PBEsol run on S2SeSn4Te, two-dimensional (2D) nanosheet finished: EA = 3.61 eV
GFN1-xTB (tight binding) run on NbS2Se2W [P3m1, #156], neutral V_W center, periodic cell with 24 atoms finished: electronic DOS in a window of about ±0.4 eV centered on the Fermi energy = 0.802 states/eV per atom
PET-OMat-S (machine-learned potential) run on (010)-oriented Co4HfSi4Zr surface [C2/m, #12], 7.4 Å thin film finished: surface energy per unit area = 2.43 J/m²
PET-OMAD-S (machine-learned potential) run on (010)-oriented Ca2SnZn surface [Amm2, #38], 8.7 Å thin film finished: surface energy per unit area = 0.69 J/m²
SevenNet-l3i5 (machine-learned potential) run on HfO8TiZr2 [I-4, #82], neutral V_O center (4-fold site), 24-atom cell, μi = μi(pure element) finished: defect formation enthalpy ΔHf = 5.59 eV
PET-OMAD-S (machine-learned potential) run on Al4P3Sb [P-43m, #215] finished: mean atomic volume = 22.4 Å^3/atom
LDA run on Ga6N3AsP2 [P31m], Zn substituting for Ga (next to 3 N), 5.56% Zn finished: electronic DOS in a window of about ±0.4 eV centered on the Fermi energy = 0.106 states/eV per atom
PBEsol run on calcite-type BCrO3, H_O center, substitution level 1/24 finished: total magnetic moment per cell = 25 μ_B, maximum local spin moment = 2.667 μ_B
optB88-vdW run on Si2CGe [P63mc], (11-20) surface, 3.4 Å film finished: surface energy per unit area = 0.42 J/m²
PBE+D3(BJ) run on AsI6Sb [R3, #146], two-dimensional (2D) nanosheet, thickness of 2 layers finished: mean nearest-neighbor separation = 2.892 angstrom, height difference Δz between the highest and lowest atoms = 10.21 angstrom, average spacing between neighboring layers = 6.759 angstrom
r2SCAN run on S2W, In_W center in a sheet, substitution level 1/12 finished: WF = 5.56 eV
MS2 run on (110)-oriented AlNbRu2 surface [P4/mmm, #123], 6.5 Å thin film finished: calculated bandgap energy = 0.00 eV
PBE run on marcasite-type As2Ru [Pnnm, #58] finished: lattice constant a = 5.487 angstrom, length of lattice vector b = 6.240 angstrom, c-axis length = 3.009 angstrom [observed: a = 5.41, b = 6.17 Å (on the paper's own axes)]
PBE0 run on wurtzite InN [P6_3mc, #186], neutral V_In center, periodic cell with 36 atoms finished: calculated maximum gap around the Fermi energy = 0.613 eV, calculated HOMO-LUMO gap = 0.613 eV, total magnetic moment per cell = 3 μ_B, maximum local spin moment = 0.647 μ_B [observed: undoped InN (P63mc): band gap = 0.7 eV (approximate)]
r2SCAN+rVV10 run on Se3Zr [P2_1/m, #11], two-dimensional (2D) nanosheet, thickness of 2 layers finished: ionization energy = 5.62 eV
PBE run on InN2Sc, slab model of the (100) surface, approximately 10 Å thick, {110} in cubic notation, with yttrium replacing the outermost scandium finished: calculated bandgap energy = 0.33 eV
PET-MAD-S 1.6 (machine-learned potential) run on AlAsGa2Sb2 [Imm2, #44] finished: formation energy per atom = -0.31 eV per atom
LDA run on (11-20)-oriented AlGa2N3 surface [P3m1, #156], 6.3 Å thin film (remark: doubtful: it includes the strain energy of another functional's geometry) finished: surface energy per unit area = 2.22 J/m²
PBE run on (11-20)-oriented AlCHfNb surface [P-3m1, #164], 6.4 Å thin film finished: mean nearest-neighbor separation = 2.273 angstrom, slab thickness between the outermost nuclei = 4.851 angstrom, separation of the closest pair of atoms = 2.068 angstrom
PBE run on (11-20)-oriented 2H-CuGaO2 surface, 7.6 Å thin film finished: surface energy per unit area = 0.90 J/m²
HSE06 run on (001)-oriented AlN surface [Fm-3m, #225], 8.1 Å thin film finished: calculated minimum vertical band gap = 4.312 eV [observed: AlN (F-43m): smallest direct gap = 5.93 eV (film, spectroscopic ellipsometry)]
PBEsol run on cubic diamond (C), (111) face, hydrogen-terminated film, 6.2 Å thick finished: ionization energy = 3.72 eV
PBE run on (110)-oriented rock salt NTi surface, 4.5 Å thin film (remark: doubtful: it includes the strain energy of another functional's geometry) finished: surface energy per unit area = 2.85 J/m²
PBE run on Co2Pd, slab model of the (110) surface, ≈7-Å-thick layer, film plane {100} in the underlying cubic frame finished: total magnetic moment per atom = 1.32 Bohr magnetons per atom